1. bcc iron, (001) in-plane biaxial strain of -3%: SevenNet-l3i5 (machine-learned potential) V/N 11.2 Å^3/atom [experimental value: unstrained Fe (Im-3m): volume 11.73 Å³/atom (diffraction)]
2. FeB-type titanium monosilicide (space group Pnma), under uniaxial strain of +2% in the [100] direction, other dimensions fixed: GGA-PBEsol average DOS within approximately ±0.2 eV of the Fermi level 0.331 states/eV per atom
3. rutile MgF2 (space group P42/mnm), started as Pnnm: DFT-LDA lowest zone-center optical phonon frequency (negative if imaginary) 74.25 1/cm, mean electronic dielectric constant ε∞ 2.012, mean long-wavelength refractive index 1.419, linear birefringence (e-ray index minus o-ray index) 0.012 [experimental value: electronic permittivity 1.9 (rutile), refractive index 1.38 (tetragonal, anisotropic), size of the birefringence 0.012 (single crystal, green light, optically positive)]
4. monoclinic CdMnTe2 (space group Cm): GGA-PBEsol unit-cell parameter a 7.699 Å, length of lattice vector b 4.513 Å, lattice constant c 7.739 Å, density 5.531 g/cm^3, mean nearest-neighbour (NN) spacing 2.704 Å, ∠(a, c) of the conventional cell 109.4 °
5. monoclinic GeSi2N4 (space group Pm), external pressure of 10 GPa: GGA-PBEsol V/N 10.7 Å^3/atom
6. SnSi3Ge4 (space group Pmm2): PBE0 calculated direct band gap 1.527 eV
7. beta-tridymite silica (space group P6_3/mmc), (0001) in-plane biaxial strain of -2.4%: GGA-PBEsol relative change in the (0001) interplanar spacing 1.865 %
8. berthierite (FeSb2S4) (space group Pnma), external pressure of 4 GPa: HSEsol (remark: doubtful: the k-points may have missed a band edge, or a crossing of bands) calculated band gap Eg 1.36 eV
9. CuO (space group P4/nmm): rev-vdW-DF2 average DOS within approximately ±0.4 eV of the Fermi level 0.483 states/eV per atom, highest Γ-point phonon frequency of the simulation cell 582.3 1/cm
10. orthorhombic BaCaCu2O4 (space group Amm2), external pressure of 8 GPa: PET-OMAD-S (machine-learned potential) V/N 13.3 Å^3/atom
11. monoclinic Ti2WPtSi4 (space group Pm): PET-OMat-S (machine-learned potential) lowest zone-center optical phonon frequency (negative if imaginary) 64.91 1/cm
12. orthorhombic WHfO4 (space group Pnc2): GGA-PBEsol formation energy per atom -2.62 eV per atom
13. trigonal In4Ga4S3Se5 (space group P3m1), applied [1-100]–[0001] shear of +2.25%: RPBE+D3 average electron effective mass 0.14 m0
14. trigonal selenium (space group P3_121): SevenNet-l3i5 (machine-learned potential) (remark: doubtful: it relaxed to a cell whose proportions differ from the given one's by over 8%) elastic constant C44 1.60 GPa, Poisson's ratio (Hill) 0.294 [experimental value: C44 18.3 GPa (at room temperature, on a single crystal), Poisson's ratio 0.27 (from measured elastic constants, ultrasonic)]
15. Al4SbAs3 (space group P-43m): PBEsol0 calculated band gap Eg 2.02 eV
16. WC-type niobium nitride: PBE+D3(BJ)-ATM elastic constant C33 792.1 GPa, elastic constant C44 229.4 GPa